Calculated properties

beryllium selenide (P4/nmm) by rev-vdW-DF2 → V/N 18.5 Å3/atom
Li₂NaRbS₂ (P4mm) by PET-OMat-S (machine-learned potential) → V/N 22.4 Å3/atom
WTa₂Ge₆ (C222) by HISS → V/N 15.4 Å3/atom
ordered ScAl₀.₂₅Ga₀.₇₅ (Cm), at 5 GPa by r²SCAN → V/N 18.6 Å3/atom
LuScIn2N4 (R-3m) by GGA-PBEsol → V/N 12.4 Å3/atom
NbTiGe₂As₂ (P4mm) by HSEsol → V/N 16.1 Å3/atom
anatase-type zirconia by SCAN → V/N 14.3 Å3/atom [measured: ZrO2 (P21/c): volume = 11.88 Å³/atom (diffraction)]
SnCoLa₂ (R3m) by PET-OMat-S (machine-learned potential) → V/N 26.2 Å3/atom
tungsten triselenide (Im-3) by r²SCAN → V/N 22.4 Å3/atom
LaIr2GeSi (I4mm) by vdW-DF3-opt2 → V/N 18.1 Å3/atom
MoP (P-6m2) by r2SCAN+D3(BJ)-ATM → V/N 14.3 Å3/atom [measured: volume = 14.35 Å³/atom (diffraction)]
ordered Cu₃In₀.₅Ga₀.₅ (P-6m2) by r²SCAN → V/N 13.0 Å3/atom